First-principles data

LDA (VWN) predicts that Heusler MnPd2Sb (space group Fm-3m) has a magnetic moment of 1.05 Bohr magnetons per atom. In experiments on it, the saturation moment per atom is 1.1 μB (L2_1 Heusler). PBEsol gives CCrN2Ti2 (space group P-3m1) (-1.5% biaxial strain parallel to (11-20)) a magnetic moment of 0.36 Bohr magnetons per atom. PBE gives α-MnS (space group Fm-3m) (+2.4% biaxial strain in the (001) plane) (remark: not the ground state) a magnetic moment of 2.31 Bohr magnetons per atom. r2SCAN+rVV10 gives FeHO2 (space group C2/c) a magnetic moment of 0.00 Bohr magnetons per atom. rev-vdW-DF2 gives Mn3GeO4 (space group Cm) a magnetic moment of 1.64 Bohr magnetons per atom. PBEsol gives CrSb2 (space group Pnn2) a magnetic moment of 0.00 Bohr magnetons per atom. In the lab, CrSb2 (I4/mcm) shows a saturation moment per atom of 0.4 μB (saturation moment). LDA predicts that La2MnSb4 (space group P-4m2) ([100]–[001] shear strain: +3.6%) has a magnetic moment of 0.00 Bohr magnetons per atom. vdW-DF-C09 predicts that FeCoO2 (space group P3m1) (+1.5% uniaxial strain along [0001]) has a magnetic moment of 1.69 Bohr magnetons per atom.